Calculated properties

Measurements on FeCo2Ge (full-Heusler, Fm-3m) find a saturation moment per atom of 1.435 μB. FeCo2Ge (P4/mmm) was studied in AM05, where its magnetization M equals 1.3 μB per atom.
S2Se2SnW (P-3m1, #164) was studied in r²SCAN+rVV10, where its DOS near E_F (about ±0.2 eV) equals 0.231 states/eV per atom.